First-principles data

MACE-MPA-0 (machine-learned potential) run on SnIrO4 (I4_1md, No. 109) finished: V/N = 12 Å³/atom
PBEsol run on LiMgFe4O8 (F-43m, No. 216) (remark: not the ground state; doubtful: the run may have ended in a false, metastable or unconverged electronic or spin state) finished: V/N = 10 Å³/atom
PET-OMAD-S (machine-learned potential) run on RhAuPb4 (I422, No. 97) finished: V/N = 23 Å³/atom
PBEsol run on InAl2GaAsPSb2 (Cm) finished: V/N = 26 Å³/atom
MACE-MPA-0 (machine-learned potential) run on B2 CaCd (Pm-3m) finished: V/N = 29 Å³/atom
PBEsol run on t-HfO2 finished: V/N = 11 Å³/atom; vs experimental value: HfO2 (P21/c): volume = 11.53 Å³/atom (diffraction)
PBEsol run on LaY3Al4O12 (Im-3m) finished: V/N = 10 Å³/atom
MACE-MPA-0 (machine-learned potential) run on V2NbC3 (P-3m1) finished: V/N = 10 Å³/atom
GFN1-xTB (tight binding) run on AlInPAs (Cm, No. 8) finished: V/N = 24 Å³/atom
PBEsol run on BeZnSnGeP4 (I-4) finished: V/N = 20 Å³/atom
PBEsol run on HfNb2TiO8 (Pmmm, No. 47) finished: V/N = 12 Å³/atom
PET-OMAD-S (machine-learned potential) run on ordered Cs0.75K0.25 (Fm-3m, No. 225) finished: V/N = 97 Å³/atom
r2SCAN run on LuAl3 (P6_3/mmc, No. 194) finished: V/N = 18 Å³/atom
PBE run on Y2Sc3Al3N8 (Pmm2) finished: V/N = 11 Å³/atom
PET-OMat-S (machine-learned potential) run on Pb2SnSeTe2 (P-3m1, No. 164) finished: V/N = 33 Å³/atom
PW91 run on Si finished: V/N = 20 Å³/atom; vs experimental value: volume = 20.02 Å³/atom (298 K, diffraction)
r2SCAN+D3(BJ) run on 1T-HfS2 (P-3m1) finished: V/N = 22 Å³/atom
r2SCAN run on PtNi2Si3 (P-4m2) finished: V/N = 14 Å³/atom
PET-OMAD-S (machine-learned potential) run on Sc2PtZn (Fm-3m, No. 225) finished: V/N = 17 Å³/atom
PBEsol run on ZnSiN2 (R-3m, No. 166) finished: V/N = 9 Å³/atom
PBEsol run on InGaAl2O6 (R3, No. 146) finished: V/N = 10 Å³/atom
PET-OMAD-S (machine-learned potential) run on InSb7 (Im-3m, No. 229) finished: V/N = 26 Å³/atom
PBEsol run on ordered Sn0.375Si0.625 (P-43m, No. 215) finished: V/N = 25 Å³/atom
MACE-MPA-0 (machine-learned potential) run on strontianite (SrCO3) finished: V/N = 13 Å³/atom; vs experimental value: volume = 12.95 Å³/atom (diffraction)
GFN1-xTB (tight binding) run on ordered InAs0.5P0.5 (P-4m2, No. 115) finished: V/N = 27 Å³/atom
MACE-MPA-0 (machine-learned potential) run on In2ScGaO6 (R3, No. 146) finished: V/N = 12 Å³/atom
PET-OMAD-S (machine-learned potential) run on ZnAuGe2 (Pmn2_1, No. 31) (remark: doubtful: it relaxed to a cell whose proportions differ from the given one's by over 8%) finished: V/N = 18 Å³/atom
PET-MAD-S 1.6+D3(BJ) (machine-learned potential) run on AlGa2BN4 (Amm2, No. 38) finished: V/N = 10 Å³/atom
r2SCAN+D3(BJ) run on CdMgZn2Te4 (Pm, No. 6) finished: V/N = 31 Å³/atom
PET-MAD-S 1.6 (machine-learned potential) run on Ba2YScSe5 (Cmc2_1, No. 36) finished: V/N = 30 Å³/atom
PBE run on Sn2SiGe3 (Cm, No. 8) finished: V/N = 27 Å³/atom
PBEsol run on lautite (CuAsS) (Pnma) finished: V/N = 19 Å³/atom; vs experimental value: volume = 19.37 Å³/atom (diffraction)